SnHfO4(100) [Cmmm, orthorhombic] (6.8 Å thick film) was studied in HSE06@PBE, where its electron affinity equals 5.52 eV. O substituting for N (site 1 of 2) in Hf4CN2 [I-4m2] (1 in 10) was studied in GGA-PBEsol, where its substitution energy equals -1.50 eV. Within GGA-PBEsol, Ga at the Si position (GaSi) (site 3 of 6) in ordered Ge0.4Si0.6 [Cm, monoclinic] (1 out of 18) is found to have a lattice constant a of 13.01 Å, a lattice constant b of 3.913 Å, a lattice constant c of 9.592 Å, a mean distance from the doped site to its 4 nearest neighbours of 2.416 Å and a change in volume per atom of 0.563 %. Within vdW-DF-cx, GeO2(100) [P43212, tetragonal] (5.0 Å thick film) is found to have a calculated smallest direct gap of 3.223 eV. Experiment gives bulk GeO2 (rutile, P42/mnm) a band gap of 4.68 eV (10 K, optical absorption). Within revPBE+D3(BJ), a neutral vacant Zn site (VZn) (site 3 of 4) in 8H-ZnS [P63mc, hexagonal] (48-atom supercell) (remark: doubtful: the moment doesn't fit the electron count, so bands are partly filled on this k-mesh) is found to have a net spin moment of the cell of 0.874 μB and a largest spin moment on one atom of 0.090 μB. Within GGA-PBE, Sc at the Sr position (ScSr) (site 1 of 2) in ordered Ba0.25Sr0.75F2 [C2/m, monoclinic] (x_Sc = 16.7%) is found to have a calculated widest gap near the Fermi level of 6.622 eV and a calculated gap between filled and empty levels of 0.000 eV. Within PBE+D3(BJ), a 2D sheet of GaTlSeTe [R3m, rhombohedral] (1L) is found to have a mean distance to the nearest neighbour of 2.656 Å, a height between the outermost atoms of 5.305 Å and a lattice constant a of 4.063 Å. SnLa2S5(100) [Pbam, orthorhombic] (11.9 Å thick film) was studied in GGA-PBE (remark: doubtful: the gap is so narrow that the bands may be crossed or inverted), where its calculated band gap equals 0.10 eV. Si2GeN4 [Imma, orthorhombic] was studied in r²SCAN+D3(BJ)-ATM, where its highest zone-centre vibration of the computed cell equals 938.3 cm⁻¹ and its energy of mixing from Ge3N4 and Si3N4 in the Fd-3m structure equals 62.51 meV/atom. Within PET-MAD-S 1.6 (machine-learned potential), GaAlIn4As6 [C222, orthorhombic] is found to have a formation energy of -0.41 eV per atom. InAl5N6 [C2/m, monoclinic] was studied in GGA-PBE, where its mean distance from Al to its 6 nearest neighbours equals 2.079 Å. A 2D sheet of BiSb3O2S4 was studied in PBEsol+D3(BJ) (remark: doubtful), where its ionization potential equals 5.48 eV.